Q: What does MACE-MPA-0 (machine-learned potential) give for Sr₃ZnGe₃Si₂ (space group P6̄2m)?
A: The elastic stiffness c44 is 23.62 GPa, the polycrystalline Poisson's ratio ν (Hill average) is 0.319, the polycrystalline P-wave velocity is 3.774 km/s, the transverse acoustic velocity vT in polycrystalline form is 1.944 km/s and the Debye temperature from elastic constants is 225.4 K.

Q: What does PET-MAD-S 1.6 (machine-learned potential) give for PoAl₂S₄ (space group I4/m)?
A: The elastic stiffness c44 is 18.64 GPa, the polycrystalline Poisson's ratio ν (Hill average) is 0.145, the polycrystalline P-wave velocity is 3.688 km/s, the transverse acoustic velocity vT in polycrystalline form is 2.378 km/s and the Debye temperature from elastic constants is 267.2 K.

Task: estimate the PET-OMat-S (machine-learned potential) result for AgSiAs (space group R3m).
Answer: elastic stiffness c44 16.54 GPa and polycrystalline Poisson's ratio ν (Hill average) 0.264

Q: What does PBEsol give for InGa₃As₂Sb₂ (space group R3m)?
A: The elastic stiffness c44 is 26.01 GPa, the polycrystalline Poisson's ratio ν (Hill average) is 0.265, the HV (empirical estimate) is 4.557 GPa, the polycrystalline P-wave velocity is 4.138 km/s, the transverse acoustic velocity vT in polycrystalline form is 2.339 km/s and the Debye temperature from elastic constants is 258.2 K.

Task: estimate the PET-OMat-S (machine-learned potential) result for Ag₄SrP₂ (space group R3̄m).
Answer: elastic stiffness c44 21.27 GPa, polycrystalline Poisson's ratio ν (Hill average) 0.352, polycrystalline P-wave velocity 3.733 km/s, transverse acoustic velocity vT in polycrystalline form 1.782 km/s and Debye temperature from elastic constants 219.3 K

Q: What does MACE-MPA-0 (machine-learned potential) give for CsLi₂RhCl₆ (space group R3̄)?
A: The elastic stiffness c44 is 6.28 GPa, the polycrystalline Poisson's ratio ν (Hill average) is 0.286, the polycrystalline P-wave velocity is 3.281 km/s, the transverse acoustic velocity vT in polycrystalline form is 1.795 km/s and the Debye temperature from elastic constants is 194.0 K.

Q: What does PET-OMAD-S (machine-learned potential) give for AlB2 (space group P6/mmm)?
A: The elastic stiffness c44 is 26.81 GPa, the polycrystalline Poisson's ratio ν (Hill average) is 0.262, the polycrystalline P-wave velocity is 10.11 km/s, the transverse acoustic velocity vT in polycrystalline form is 5.740 km/s and the Debye temperature from elastic constants is 932.6 K.

Task: estimate the PET-OMat-S (machine-learned potential) result for TiTa2Mo5 (space group I4/mmm).
Answer: elastic stiffness c44 42.73 GPa, polycrystalline Poisson's ratio ν (Hill average) 0.377, polycrystalline P-wave velocity 5.073 km/s, transverse acoustic velocity vT in polycrystalline form 2.251 km/s and Debye temperature from elastic constants 298.2 K

Task: estimate the PBEsol result for PdCuIn₄ (space group P4/mmm).
Answer: elastic stiffness c44 31.36 GPa, orientationally averaged unscreened plasma frequency 7.295 eV, Drude ħω_p (ab-plane component) 7.450 eV, c-axis Drude plasma frequency 6.975 eV, mean ρ0 × λ over crystal directions 10.72 10⁻¹⁶ Ω m² and in-plane ρλ product 10.32 10⁻¹⁶ Ω m²

Q: What does HISS+SOC give for Ba₂BO₃Cl (space group P3̄m1)?
A: The elastic stiffness c44 is 15.66 GPa, the highest Gamma-point phonon wavenumber of the calculated cell is 1273 cm^-1, the polycrystalline Poisson's ratio ν (Hill average) is 0.305, the polycrystalline P-wave velocity is 4.431 km/s, the transverse acoustic velocity vT in polycrystalline form is 2.348 km/s and the Debye temperature from elastic constants is 288.8 K.

Q: What does MACE-MPA-0 (machine-learned potential) give for SrPtTeO₆ (space group P312)?
A: The elastic stiffness c44 is 31.96 GPa, the polycrystalline Poisson's ratio ν (Hill average) is 0.309, the polycrystalline P-wave velocity is 4.851 km/s, the transverse acoustic velocity vT in polycrystalline form is 2.549 km/s and the Debye temperature from elastic constants is 345.5 K.

Q: What does SevenNet-0 (machine-learned potential) give for CsBa2O6I (space group R3)?
A: The elastic stiffness c44 is 14.65 GPa, the highest Gamma-point phonon wavenumber of the calculated cell is 651.4 cm^-1, the polycrystalline Poisson's ratio ν (Hill average) is 0.323, the polycrystalline P-wave velocity is 3.764 km/s, the transverse acoustic velocity vT in polycrystalline form is 1.923 km/s and the Debye temperature from elastic constants is 231.7 K.

Task: estimate the PET-OMat-S (machine-learned potential) result for ZnSnAsSb (space group R3m).
Answer: elastic stiffness c44 12.17 GPa, polycrystalline Poisson's ratio ν (Hill average) 0.292, polycrystalline P-wave velocity 3.500 km/s, transverse acoustic velocity vT in polycrystalline form 1.897 km/s and Debye temperature from elastic constants 204.1 K

Q: What does PET-OMAD-S (machine-learned potential) give for Nb4Mo (space group I4/m)?
A: The elastic stiffness c44 is 30.59 GPa, the polycrystalline Poisson's ratio ν (Hill average) is 0.386, the polycrystalline P-wave velocity is 4.934 km/s, the transverse acoustic velocity vT in polycrystalline form is 2.124 km/s and the Debye temperature from elastic constants is 277.5 K.

Task: estimate the PET-MAD-S 1.6+D3(BJ) (machine-learned potential) result for MgCd₅S₃Se₃ (space group P3m1).
Answer: elastic stiffness c44 13.35 GPa, polycrystalline Poisson's ratio ν (Hill average) 0.372, polycrystalline P-wave velocity 3.986 km/s, transverse acoustic velocity vT in polycrystalline form 1.798 km/s and Debye temperature from elastic constants 203.3 K

Q: What does SevenNet-0 (machine-learned potential) give for CoPtNi₂ (space group P4/mmm)?
A: The elastic stiffness c44 is 90.64 GPa, the polycrystalline Poisson's ratio ν (Hill average) is 0.362, the polycrystalline P-wave velocity is 4.830 km/s, the transverse acoustic velocity vT in polycrystalline form is 2.247 km/s and the Debye temperature from elastic constants is 327.3 K.

Q: What does PBEsol give for Sc₃Ni₂Zn (space group P4/mmm)?
A: The elastic stiffness c44 is 49.92 GPa, the polycrystalline Poisson's ratio ν (Hill average) is 0.300, the polycrystalline P-wave velocity is 5.588 km/s, the transverse acoustic velocity vT in polycrystalline form is 2.986 km/s and the Debye temperature from elastic constants is 393.4 K.

Q: What does PET-OMat-S (machine-learned potential) give for CaLaAg2As2 (space group P-3m1)?
A: The elastic stiffness c44 is 30.37 GPa, the polycrystalline Poisson's ratio ν (Hill average) is 0.287, the polycrystalline P-wave velocity is 3.887 km/s, the transverse acoustic velocity vT in polycrystalline form is 2.124 km/s and the Debye temperature from elastic constants is 246.2 K.

Q: What does PET-OMat-S (machine-learned potential) give for Sc₂NiAl (space group P4/mmm)?
A: The elastic stiffness c44 is 61.16 GPa, the polycrystalline Poisson's ratio ν (Hill average) is 0.286, the polycrystalline P-wave velocity is 5.955 km/s, the transverse acoustic velocity vT in polycrystalline form is 3.260 km/s and the Debye temperature from elastic constants is 415.2 K.

Q: What does rev-vdW-DF2 give for ScPdSn (space group F4̄3m)?
A: The elastic stiffness c44 is 30.17 GPa, the polycrystalline Poisson's ratio ν (Hill average) is 0.354, the polycrystalline P-wave velocity is 4.523 km/s, the transverse acoustic velocity vT in polycrystalline form is 2.153 km/s and the Debye temperature from elastic constants is 259.2 K.

Q: What does MACE-MPA-0 (machine-learned potential) give for Zr₆BSi₂ (space group P6̄2m)?
A: The elastic stiffness c44 is 95.38 GPa, the polycrystalline Poisson's ratio ν (Hill average) is 0.248, the polycrystalline P-wave velocity is 6.070 km/s, the transverse acoustic velocity vT in polycrystalline form is 3.515 km/s and the Debye temperature from elastic constants is 439.9 K.

Q: What does PET-OMat-S (machine-learned potential) give for YTaC2 (space group R-3m)?
A: The elastic stiffness c44 is 161.5 GPa, the polycrystalline Poisson's ratio ν (Hill average) is 0.209, the polycrystalline P-wave velocity is 6.588 km/s, the transverse acoustic velocity vT in polycrystalline form is 3.994 km/s and the Debye temperature from elastic constants is 556.4 K.

Q: What does SevenNet-0 (machine-learned potential) give for Y₃NiGa₃Si₂ (space group P6̄2m)?
A: The elastic stiffness c44 is 37.71 GPa, the polycrystalline Poisson's ratio ν (Hill average) is 0.356, the polycrystalline P-wave velocity is 4.475 km/s, the transverse acoustic velocity vT in polycrystalline form is 2.116 km/s and the Debye temperature from elastic constants is 266.0 K.

When MgSiO3 (Pbca) is measured, the Poisson's ratio is 0.215 (295 K, Voigt-Reuss-Hill average of measured elastic constants). When MgSiO3 (perovskite, Pnma) is measured, the longitudinal speed of sound is 10.94 km/s (298 K, isotropic average) and the transverse speed of sound is 6.69 km/s (298 K, isotropic average). When MgSiO3 (phase not stated) is measured, the Debye temperature is 710 K.
Q: What does rigid-ion Morse (force field) give for MgSiO₃ (magnesium metasilicate) (space group R32)?
A: The elastic stiffness c44 is 46.17 GPa, the polycrystalline Poisson's ratio ν (Hill average) is 0.343, the polycrystalline P-wave velocity is 9.273 km/s, the transverse acoustic velocity vT in polycrystalline form is 4.532 km/s and the Debye temperature from elastic constants is 725.9 K.